## Al2In3P4Sb in Imm2, uniaxially strained by -1.6% along [100]
SevenNet-0 (machine-learned potential) results
strain energy: 1.465 meV per atom
uniaxial tensile stress (negative in compression): -1.132 GPa

## ordered Hg0.5Zn0.5Se in Cm
r²SCAN results
average electron effective mass: 0.04 mₑ

## ordered Hf0.5Zr1.5P in I4mm, at the lattice parameters of HfTi3P2
r²SCAN results
(ρλ)_c: 14.45 10⁻¹⁶ Ω m²

## sodium hexafluorostannate in P-31m
RPA@r2SCAN results
formation energy: -2.89 eV/atom

## Cd2Zn2S3Te in R3m, -1% biaxial strain in the (0001) plane
r²SCAN results
a: 4.035 angstrom
cell parameter along the c axis: 41.13 angstrom
crystal density: 4.978 g/cm3
avg. NN distance r_NN: 2.436 angstrom
minimum first-shell distance around S: 2.320 angstrom
distance from S to its farthest first-shell neighbor: 2.520 angstrom

## Ge6SSeTe4 in P3m1
rVV10 results
average volume per atom: 27.2 A^3/atom

## W3N in P6322, on the lattice of Ti3N
r²SCAN results
ab-plane electron-phonon resistivity at 300 K: 66.01 μΩ·cm
e-ph resistivity at 300 K (I ∥ c): 61.75 μΩ·cm
electron-phonon mass enhancement parameter λ: 0.877
electron mean free path at 300 K: 2.172 nm

## Pb3Sn2S2Se3 in R3m
SevenNet-0 (machine-learned potential) results
remark: without LO-TO splitting
highest phonon wavenumber at q = 0 (without LO–TO splitting): 194 1/cm

## In2Rh in P4/mmm, at the lattice parameters of CoIn2
GGA-PBEsol results
DOS within ~0.2 eV of E_F: 0.426 states/eV per atom
mean Fermi speed: 8.230 10⁵ m/s

## Al3Ti6CN2 in Cm
HSE results
bulk modulus B_0: 163 GPa

## GaAu in P-6m2
GGA-PBEsol results
average volume per atom: 18.7 A^3/atom
experiment: GaAu (Pnma): volume = 17.14 Å³/atom (diffraction)

## Nb3HfC4 in Pm-3m
DFT-LDA results
average volume per atom: 11.1 A^3/atom